First-principles data

[r2SCAN+rVV10] HfZr3Se6 (C2/m): volume per atom = 22.7 Å^3/atom
[HSEsol] nickel(II) tellurite (Pnma): volume per atom = 11.2 Å^3/atom
[revTPSS] Ag5Zn4Al (P4/mmm): volume per atom = 15.2 Å^3/atom
[r2SCAN] FeHf (Pm-3m): volume per atom = 15.4 Å^3/atom
[HSE06] Mn2SbO6As (Pnma): volume per atom = 14.0 Å^3/atom
[r2SCAN] monocalcium gallate (C2): volume per atom = 13.6 Å^3/atom; vs measured: CaGa2O4 (P21/c): volume 13.29 Å³/atom (diffraction)
[r2SCAN] RhZn (Pm-3m): volume per atom = 13.3 Å^3/atom
[r2SCAN] μ-Fe7Ta6: volume per atom = 14.3 Å^3/atom
[r2SCAN] Al3Ni2La (Cmcm): volume per atom = 16.8 Å^3/atom; vs measured: volume 17.06 Å³/atom (diffraction)
[r2SCAN] Hf3C2O (C2/m): volume per atom = 12.3 Å^3/atom
[r2SCAN] Rh2MoTi3 (P4/mmm): volume per atom = 15.0 Å^3/atom
[r2SCAN] cubic Laves phase Fe2Zr: volume per atom = 14.9 Å^3/atom; vs measured: volume 14.83 Å³/atom (diffraction)
[HSE06+D3] GaInSeS2 (Cmc21): volume per atom = 22.5 Å^3/atom
[r2SCAN] Ba2ZnP2O8 (C2/m): volume per atom = 16.2 Å^3/atom
[r2SCAN+rVV10] Zr5As2Te4 (C2/m): volume per atom = 24.8 Å^3/atom
[HSE06] La2MgMnO6 (R-3): volume per atom = 11.6 Å^3/atom
[r2SCAN] Ni4LaSi (Cmmm): volume per atom = 14.2 Å^3/atom
[r2SCAN] LiAg4F7 (P1): volume per atom = 13.3 Å^3/atom
[r2SCAN] NaN3 (R-3m): volume per atom = 14.3 Å^3/atom
[PBEsol] PdSrSb (Pnma): volume per atom = 24.0 Å^3/atom
[r2SCAN] lithium oxide bromide antiperovskite: volume per atom = 12.3 Å^3/atom; vs measured: volume 13.35 Å³/atom (diffraction)
[r2SCAN] Fe4Sr2GeP3 (P4mm): volume per atom = 18.2 Å^3/atom
[r2SCAN+U+rVV10] cobalt struvite (NH4CoPO4·6H2O): volume per atom = 8.1 Å^3/atom
[r2SCAN] BeSc2Si (P21/m): volume per atom = 17.6 Å^3/atom